- PbAsO2I (Cmcm): DD-r2SCANH calculated VBM–CBM gap 3.20 eV
- triclinic KSnS3 (P-1), (001)-plane biaxial strain: -4.5%, cell clamped out of plane: HSE06 calculated VBM–CBM gap 2.39 eV
- orthorhombic Ti3Al5 (Pmmm): HSE06 calculated VBM–CBM gap 0.00 eV
- cubic Cs2KIrH6 (Fm-3m): DD-RSH-CAM calculated VBM–CBM gap 5.77 eV
- tetragonal Ag2CuRu (P4mm): LDA calculated VBM–CBM gap 0.00 eV
- tetragonal YCu3P (I4mm): HSE06 calculated VBM–CBM gap 0.00 eV
- rhombohedral MgGa2HfO6 (R3), uniaxial strain ε = -1.2% along [11-20]: AM05 calculated VBM–CBM gap 3.64 eV
- rock-salt MgTe, (111)-plane biaxial strain: +3%: LAK calculated VBM–CBM gap 0.61 eV [lab value: unstrained MgTe (phase not stated): band gap 3.49 eV]
- V2GaC MAX phase, uniaxial strain ε = +2.4% along [11-20]: HSE06 calculated VBM–CBM gap 0.00 eV
- MoCo2 (Fd-3m): HSE06 calculated VBM–CBM gap 0.00 eV
- tetragonal AlBP2 (P-4m2): HSE06 calculated VBM–CBM gap 1.43 eV
- InAl2P2N (I-4m2): mTASK calculated VBM–CBM gap 1.21 eV
- trigonal MgCdSSe (P3m1), (0001)-plane biaxial strain: +1%: evGW0@r2SCAN calculated VBM–CBM gap 2.62 eV
- ZrTa3Si4Te4 (I4mm): rVV10 calculated VBM–CBM gap 0.00 eV
- cubic HfMnRuRh (F-43m): r2SCAN calculated VBM–CBM gap 0.00 eV
- tetragonal CdAs2 (I4122): evGW0@PBEsol calculated VBM–CBM gap 0.66 eV [lab value: band gap 1.0 eV (tetragonal)]
- rhombohedral Y3N2 (R-3m): rVV10 calculated VBM–CBM gap 0.00 eV
- cubic TaCu2In (Fm-3m), (110)-plane biaxial strain: +1%: HSE06 calculated VBM–CBM gap 0.00 eV
- tetragonal Hf4Zr (I4/m): PBEsol calculated VBM–CBM gap 0.00 eV
- trigonal Sn2PtSe6 (P-31m), (0001)-plane biaxial strain: +1.5%: rVV10 (remark: doubtful: the gap is so narrow that the bands may be crossed or inverted) calculated VBM–CBM gap 0.05 eV
- TlAlPAs (P-4m2): PBEsol calculated VBM–CBM gap 0.19 eV
- monoclinic Na2In2S3Se (C2), fixed Ag2In2S3Se cell: r2SCANh calculated VBM–CBM gap 3.23 eV [lab value: unstrained NaInS1.5Se0.5 (alloy, R-3m): band gap 2.89 eV (optical reflectance)]
- tetragonal Mg2SSe (P-4m2): HSE03 calculated VBM–CBM gap 3.64 eV
- hexagonal YScPt4Al2 (P-6m2): HSE06 calculated VBM–CBM gap 0.00 eV
- InGaAlSb3 (Pmm2): PBEsol+D3(BJ) (remark: doubtful: the gap is so narrow that the bands may be crossed or inverted) calculated VBM–CBM gap 0.13 eV
- NaCuInGaTe4 (I-4), on the lattice of AgCuInGaTe4: HISS+SOC calculated VBM–CBM gap 1.71 eV
- Sc8Zr2ZnIn (I4/mmm): HSE06 calculated VBM–CBM gap 0.00 eV
- monoclinic Mg2AgZn2Hg (C2/m), (001)-plane biaxial strain: +2.25%, cell clamped out of plane: HSE06 calculated VBM–CBM gap 0.00 eV
- rhombohedral SrAg2PbCl6 (R-3), +1.5% [1-100] uniaxial strain, lateral dimensions fixed: HSE06 (remark: doubtful: the k-points may have missed a band edge, or a crossing of bands) calculated VBM–CBM gap 4.64 eV
- tetragonal LuPd2Ga2 (I4/mmm): HSE06 calculated VBM–CBM gap 0.00 eV
- wurtzite CdTe (P63mc), under 4 GPa: HSEsol calculated VBM–CBM gap 1.82 eV [lab value: CdTe (P63mc): band gap 1.47 eV (film, UV-Vis absorption)]
- triclinic SrCuAgGeSSe3 (P1): M11-L calculated VBM–CBM gap 0.89 eV